DFT results

As measured, unstrained RuO2 (P42/mnm) has a volume of 10.46 Å³/atom (diffraction). According to MACE-MPA-0 (machine-learned potential), RuO2 (space group P42/mnm) (+2.4% biaxial strain in the (001) plane) has a volume per atom of 11.2 Å³/atom.

At the DFT-PBE level, Ba2CuSe3 (space group P-6) shows a total magnetic moment per atom of 0.15 Bohr magnetons per atom.